Computed values

formula & space group & method & remark & result & expt. \\
\hline
Ti₄W₂AlSn & R-3m & DFT-PBE & - & density 8.796 g/cm³; mean distance to the nearest neighbour 2.738 Å; lattice constant a 4.545 Å; lattice constant c 22.31 Å; mean distance from the W site to its 14 nearest neighbours 2.970 Å & - \\
tetragonal PdO & P42/mmc & DFT-PBEsol & - & density 8.272 g/cm³; mean distance to the nearest neighbour 2.021 Å; lattice constant a 3.033 Å; lattice constant c 5.344 Å; mean distance from the Pd site to its 4 nearest neighbours 2.021 Å & density = 8.22 g/cm³ (tetragonal), a = 3.047, c = 5.343 Å (tetragonal, 293 K) \\
Mg₃GaN & Pm-3m & DFT-PBEsol & - & density 3.363 g/cm³; mean distance to the nearest neighbour 2.307 Å; lattice constant a 4.261 Å; mean distance from the Mg site to its 2 nearest neighbours 2.130 Å & - \\
MoWS₂Se₂ & P3m1 & PBE+D3(BJ) & - & density 7.489 g/cm³; mean distance to the nearest neighbour 2.448 Å; lattice constant a 3.214 Å; lattice constant c 12.44 Å; mean distance from the W site to its 6 nearest neighbours 2.472 Å & - \\
AlLuO₃ & P3m1 & DFT-PBEsol & - & density 7.277 g/cm³; mean distance to the nearest neighbour 1.932 Å; lattice constant a 3.240 Å & AlLuO3 (perovskite, Pnma): density = 8.34 g/cm³ (single crystal) \\
SnPtSe₄ & P2/m & PBE+D3(BJ) & - & density 7.779 g/cm³; mean distance to the nearest neighbour 2.567 Å; lattice constant a 5.346 Å; lattice constant b 3.820 Å; lattice constant c 6.583 Å; β of the conventional cell 90.92 ° & - \\
Cd₇SnS₄Se₄ & Cmmm & DFT-PBEsol & - & density 6.577 g/cm³; mean distance to the nearest neighbour 2.755 Å; lattice constant a 7.852 Å; lattice constant b 15.70 Å; lattice constant c 5.530 Å; mean distance from the Cd site to its 6 nearest neighbours 2.767 Å & - \\
K₂NbBiO₆ & Fm-3m & DFT-PBEsol & - & density 5.836 g/cm³; mean distance to the nearest neighbour 2.169 Å; lattice constant a 8.152 Å; mean distance from the K site to its 3 nearest neighbours 2.883 Å & - \\
Ta₃WTiC₅ & Imm2 & DFT-PBEsol & - & density 13.05 g/cm³; mean distance to the nearest neighbour 2.190 Å; lattice constant a 3.103 Å; lattice constant b 4.397 Å; lattice constant c 15.57 Å; mean distance from the Ti site to its 6 nearest neighbours 2.188 Å & - \\
SbVP₂Cl₂ & P-6m2 & PBE+D3(BJ) & - & density 3.890 g/cm³; mean distance to the nearest neighbour 2.587 Å; lattice constant a 3.532 Å; lattice constant c 12.07 Å; mean distance from the Cl site to its 3 nearest neighbours 2.879 Å & - \\
zinc-blende gallium antimonide & - & DFT-PBEsol & doubtful & density 5.571 g/cm³ & density = 5.62 g/cm³ (298 K) \\
Ga2TeSe & P4/mmm & DFT (r2SCAN) & - & density 6.242 g/cm³; mean distance to the nearest neighbour 3.022 Å; lattice constant a 3.493 Å; lattice constant c 7.544 Å; mean distance from the Ga site to its 13 nearest neighbours 3.235 Å & - \\
ScAuZn & P63/mmc & DFT-PBE & - & density 9.344 g/cm³; mean distance to the nearest neighbour 2.742 Å; lattice constant a 4.500 Å; lattice constant c 6.227 Å; mean distance from the Zn site to its 10 nearest neighbours 2.908 Å & - \\
Ir4GeSi3 & R3 & DFT-PBE & - & density 13.82 g/cm³; mean distance to the nearest neighbour 2.495 Å; lattice constant a 6.778 Å; lattice constant c 8.388 Å; mean distance from the Ir site to its 13 nearest neighbours 2.771 Å & - \\
CrAlC & R-3m & rev-vdW-DF2 & - & density 4.848 g/cm³; mean distance to the nearest neighbour 2.164 Å; lattice constant a 2.600 Å; lattice constant c 31.93 Å; mean distance from the Al site to its 3 nearest neighbours 2.558 Å & - \\
lithium gallium sulfide & P-4m2 & DFT-PBEsol & - & density 2.945 g/cm³; mean distance to the nearest neighbour 2.329 Å & LiGaS2 (Pna21): density = 2.94 g/cm³ (calculated X-ray density) \\
Al₂BiSb & P-4m2 & DFT-PBE & - & density 5.043 g/cm³; mean distance to the nearest neighbour 2.728 Å; lattice constant a 4.478 Å; lattice constant c 6.316 Å; mean distance from the Bi site to its 4 nearest neighbours 2.764 Å & - \\
Ta₂NbVGe₂ & P3m1 & DFT-PBE & - & density 10.29 g/cm³; mean distance to the nearest neighbour 2.635 Å; lattice constant a 3.251 Å; lattice constant c 22.96 Å; mean distance from the Ge site to its 6 nearest neighbours 2.652 Å & - \\
B₂NSb & P-6m2 & rev-vdW-DF2 & - & density 4.156 g/cm³; mean distance to the nearest neighbour 1.944 Å; lattice constant a 3.368 Å; lattice constant c 6.403 Å; mean distance from the Sb site to its 3 nearest neighbours 1.944 Å & - \\
rorisite (CaFCl) & P4/nmm & DFT-PBE & - & density 2.955 g/cm³; mean distance to the nearest neighbour 2.574 Å; lattice constant a 3.906 Å; lattice constant c 6.963 Å; mean distance from the Ca site to its 4 nearest neighbours 2.370 Å & a = 3.894, c = 6.818 Å \\
In₃AgSn & Cm & DFT-PBEsol & - & density 7.988 g/cm³; mean distance to the nearest neighbour 3.032 Å; lattice constant a 5.734 Å; lattice constant b 3.371 Å; lattice constant c 12.37 Å; β of the conventional cell 96.86 ° & - \\
PbZnSSe & R3m & DFT-PBEsol & - & density 7.280 g/cm³; mean distance to the nearest neighbour 2.664 Å; lattice constant a 3.889 Å; lattice constant c 20.04 Å; mean distance from the Zn site to its 6 nearest neighbours 2.641 Å & - \\
Ba₂HfZrP₄ & P4mm & DFT-PBEsol & - & density 5.035 g/cm³; mean distance to the nearest neighbour 2.622 Å; lattice constant a 4.861 Å; lattice constant c 9.326 Å; mean distance from the P site to its first shell of neighbours 2.520 Å & - \\
cubic CsPbBr3 & Pm-3m & DFT-PBEsol & - & density 4.731 g/cm³; mean distance to the nearest neighbour 3.185 Å; lattice constant a 5.882 Å; mean distance from the Pb site to its 6 nearest neighbours 2.941 Å & a = 5.874 Å (perovskite, high-temperature form); CsPbBr3 (orthorhombic, Pnma): density = 4.86 g/cm³ \\